DFT results

Compound; Symmetry; System; Functional; Calculated electronic band gap [eV]; lab value
inverse perovskite Lu3InN; -; -; DFT-LDA; 0.00; -
B2 VRu; Pm-3m, cubic; -; TPSS; 0.00; band gap 0 eV (CsCl type, a metal, no gap)
rhombohedral Ca2PI; R-3m, rhombohedral; -; GLLB-SC; 3.18; -
γ-LiBO2; -; -; HSE06@PBE; 9.19; LiBO2 (P21/c): optical gap 7.56 eV (vacuum-UV transmission cutoff)
β-HgS; F-43m; -; HSE; 0.46; HgS (F-43m): optical gap 0.54 eV (film, absorption edge from transmission and reflection)
rhombohedral Ba2N; R-3m, rhombohedral; -; DFT-LDA; 0.00; band gap 0 eV (metallic, no gap)
NiCuSn2; P-3m1; -; GGA-PBE; 0.00; -
rhombohedral NaN3; -; -; rVV10; 3.89; -
Zr2TaHfN4; P-6m2; on the lattice of Zr2TaNbN4; GGA-PBEsol; 0.00; -
rock-salt CsF; -; P = 4 GPa; DFT-LDA; 5.83; CsF (rocksalt, Fm-3m) at ambient pressure: band gap 9.9 eV
antifluorite Na2Se; Fm-3m, cubic; -1% (110) biaxial strain; HSE06@PBE; 2.95; -
half-Heusler TiNiSn; F-43m; at 2.5 GPa; GW (G₀W₀@PBE); 0.72; -
tetragonal YPS4; I-4, tetragonal; -; optB88-vdW; 1.59; -
half-Heusler ZrCoAs; -; -; GGA-PBEsol; 1.22; -
Al6PN5; P31m; -; GGA-PBEsol; 3.15; -
YCu; Pm-3m; -; GGA-PBEsol; 0.00; band gap 0 eV (B2 (CsCl type), a metal, no gap)